Formula	Space group	Case	Functional	Volume [Å³/atom]	measured
Zn$_{3}$TeS$_{2}$	I$\bar{4}$m2	-	r2SCAN+rVV10	22.1	-
scheelite-type YAsO$_{4}$	-	-	r2SCAN+rVV10	11.6	YAsO4 (I41/amd): volume = 12.40 Å³/atom (diffraction)
La2Ni2Ir	Immm	-	r2SCAN+rVV10	19.4	-
Pt$_{5}$Sc$_{3}$	P$\bar{6}$2m	-	r2SCAN meta-GGA	17.6	-
eitelite Na$_{2}$MgC$_{2}$O$_{6}$	-	-	r2SCAN meta-GGA	10.4	volume = 10.52 Å³/atom (diffraction)
K2B2Se7	C2/c	-	r2SCAN meta-GGA	26.9	volume = 25.83 Å³/atom (diffraction)
Cs3SbI	C2/m	-	r2SCAN+rVV10	53.2	-
AlZnAg	Amm2	-	r2SCAN meta-GGA	15.7	-
Bi$_{2}$PbS$_{4}$	R$\bar{3}$m	-	r2SCAN+rVV10	26.1	Bi2PbS4 (Pnma): volume = 24.86 Å³/atom (diffraction)
Pt3Sb2	Ibam	-	r2SCAN+rVV10	19.1	-
Li3Ga(BO3)2	P-1	-	r2SCAN meta-GGA	9.7	volume = 9.46 Å³/atom (diffraction)
Co$_{2}$Ca$_{3}$Ge$_{3}$O$_{12}$	Ia$\bar{3}$d	-	r2SCAN+U	11.6	-
NiZnLa$_{2}$O$_{6}$	R$\bar{3}$	-	r2SCAN meta-GGA	11.5	-
CaCuF4	I4/mcm	-	HSE06 hybrid DFT	12.7	volume = 12.43 Å³/atom (diffraction)
Cr$_{8}$SrBa$_{7}$F$_{40}$	P1	-	r2SCAN+U	13.8	-
Ru$_{4}$TaSc$_{3}$	I4/mmm	-	r2SCAN meta-GGA	16.1	-
Y$_{2}$CS	P6$_{3}$/mmc	-	r2SCAN meta-GGA	19.2	-
GaBiSe$_{3}$	Ama2	-	r2SCAN+D4	29.2	-
Ta8Fe	R-3	-	r2SCAN meta-GGA	17.3	-
Ir$_{7}$NiN$_{16}$	P1	-	r2SCAN meta-GGA	9.0	-
In$_{2}$La	Imma	-	r2SCAN meta-GGA	28.4	-
Al$_{2}$S$_{3}$	R$\bar{3}$m	-	r2SCAN+rVV10	18.4	-
AuPd$_{2}$Te$_{6}$	P$\bar{3}$1m	-	optB86b-vdW	25.2	-
Ta5Si3	P-62m	no spin	r2SCAN meta-GGA	15.9	Ta5Si3 (I4/mcm): volume = 15.44 Å³/atom (diffraction)
NbScN$_{2}$	P6$_{3}$/mmc	-	r2SCAN meta-GGA	10.8	-
Sc5GaTe4	Cmcm	-	r2SCAN+rVV10	24.8	-
Nb$_{4}$TiC$_{4}$	I4/m	-	DFT (PBEsol)	12.0	-
triclinic CaGe$_{2}$O$_{5}$	-	-	r2SCAN meta-GGA	11.4	volume = 11.35 Å³/atom (diffraction)
Al$_{3}$Bi$_{5}$Br$_{12}$	R$\bar{3}$c	-	r2SCAN meta-GGA	34.9	-
Ni$_{6}$NbSc	P6$_{3}$/mmc	-	r2SCAN meta-GGA	12.2	-
RhCuS$_{4}$	P2$_{1}$/c	-	r2SCAN meta-GGA	15.9	-
Cu$_{4}$BaGe$_{2}$	R$\bar{3}$m	-	r2SCAN meta-GGA	18.0	-